Q: What does derived from a Pourbaix diagram (r²SCAN+U, with tabulated energies of ions and oxides) give for CoO(OH) (cobalt oxyhydroxide) (#160)?
A: The largest thermodynamic driving force for aqueous decomposition at pH 14 over the 0.6 to 1.5 V potential window, normalized per Co atom is 0.17 eV.

Task: estimate the derived from a Pourbaix diagram (r²SCAN+U, with tabulated energies of ions and oxides) result for orthorhombic perovskite yttrium cobaltite.
Answer: largest thermodynamic driving force for aqueous decomposition at pH 14 over the 0.6 to 1.5 V potential window, normalized per Co atom 0.50 eV